## Rh2Mg2Ge [C2/m, #12]
HSE06 results
density of states within about 0.4 eV of the Fermi level: 0.332 states/eV per atom

## trilithium niobate [C2/m, #12]
r2SCAN results
volume: 9.3 Å³ per atom
measured: volume = 9.39 Å³/atom (20 K, diffraction)